rock-salt ScN (space group Fm-3m) / PBEsol / V/N 11.1 A^3/atom; vs experimental value: volume 10.94 Å³/atom (diffraction)
La2CdO2 (space group Fmmm) / vdW-DF2 / DOS within ~0.4 eV of EF 0.648 states/eV per atom
K2SrSiO4 (space group I-42m) / G0W0+BSE / lowest direct exciton binding energy 0.846 eV / refractive index at 589 nm including excitonic effects 1.725
YAlWO6 (space group P312) / PET-OMAD-S+D3(BJ) (machine-learned potential) (remark: without LO-TO splitting) / ω_max(Γ) 811 cm-1
MgScZr2 (space group P4mm) / PBEsol / ρ(300 K) 86.2 micro-ohm cm
CaAg2Ge2 (space group I4/mmm), +1% uniaxial strain along [110] / r²SCAN / average lateral strain -0.327 %
ordered Sc0.6Ga0.2In0.2N (space group Imm2) / vdW-DF2 (remark: doubtful: the cell and its end members may not have kept one structure) / formation energy referenced to the Immm phases of Sc4InN5 and Ga4InN5 18.13 meV/atom
B6AlP5As2 (space group R3m) / PET-OMat-S (machine-learned potential) / E_f -0.21 eV per atom
Hf3TiSn2 (space group Fmm2) / r²SCAN / E_f -0.28 eV per atom
SrPtGe3 (space group I4mm) / PBEsol / V/N 20.2 A^3/atom
PbHg2S3 (space group Cc), in the CdHg2S3 lattice / SOGGA (remark: doubtful: a control may not isolate what it is meant to, or may not be quite as described) / theoretical smallest valence-to-conduction band gap at the same k-point 1.504 eV
ordered Sc0.5In0.5N (space group P4mm) / PET-OMat-S (machine-learned potential) / E_f -0.81 eV per atom
In2SSe2 (space group Cm) / HSE06 / theoretical Eg 1.18 eV
NiAg2Sn2 (space group P-6m2) / HSE12 / lowest optical phonon frequency at Γ (imaginary shown as negative) 74.31 cm-1
HgZn2SeTe2 (space group Imm2), -0.5% [010] uniaxial strain / rSCAN / theoretical Eg 0.66 eV
Ba3CoN2O (space group P4/mmm) / SevenNet-0 (machine-learned potential) / K0 48 GPa
Ba2PdH4 (space group I4/mmm) / PET-MAD-S 1.6 (machine-learned potential) / VRH shear modulus G 10.82 GPa / Hill-averaged Young's modulus 29.02 GPa / second-order elastic constant C11 72.75 GPa / second-order elastic constant C12 9.90 GPa / second-order elastic constant C13 15.05 GPa / second-order elastic constant C33 50.15 GPa
LaRuSi (space group P4/nmm) / vdW-DF-cx / DOS within ~0.2 eV of EF 0.741 states/eV per atom
KIBr2 (space group P63/mmc) / SCAN / electron effective mass 0.72 m₀
LaCoSi2 (space group Cmcm) / HSE12s / net magnetization 0.47 μ_B/atom
LiInSeS (space group I212121) / SevenNet-l3i5 (machine-learned potential) / K0 32 GPa
AlHfPtPd (space group F-43m) / SevenNet-l3i5 (machine-learned potential) (remark: without LO-TO splitting) / ω_max(Γ) 204 cm-1
Ti5W (space group Cmmm) / HSE06 / E_f 0.07 eV per atom
Hf2RhNi (space group P4/mmm) / LDA / DOS within ~0.2 eV of EF 0.971 states/eV per atom
La4Se3SAt4 (space group Cm) / PET-MAD-S 1.6+D3(BJ) (machine-learned potential) (remark: without LO-TO splitting) / ω_max(Γ) 245 cm-1
Sn3Si7 (space group I-4m2), at 1.5 GPa / r²SCAN / V/N 23.6 A^3/atom
WC-type HfS / PBEsol / V/N 16.6 A^3/atom
MgAgSe2O6 (space group C2/m), +2.4% uniaxial strain along [100], other dimensions held / PBEsol / DOS within ~0.2 eV of EF 0.233 states/eV per atom / energy difference ΔE with respect to the unstrained lattice 0.957 meV/atom / σ (uniaxial, tension positive) 0.877 GPa
Ag4SnSb (space group P4/mmm), (110) in-plane biaxial strain of +1.5%, no out-of-plane cell relaxation / HSE06 (remark: without LO-TO splitting) / ω_max(Γ) 133 cm-1
V2Se2BrCl (space group Pm) / mTASK / net magnetization 0.67 μ_B/atom
Nb2Pt3 (space group I4/mmm) / PBEsol / lowest optical phonon frequency at Γ (imaginary shown as negative) 58.51 cm-1
Zr2N2O (space group I4/mmm) / PBEsol / V/N 17.6 A^3/atom